tantalum ditelluride (TaTe2) in R3m, at 6 GPa
functional: vdW-DF-C09
volume: 24 Å^3/atom
lab value: TaTe2 (C2/m) at ambient pressure: volume = 26.32 Å³/atom (diffraction)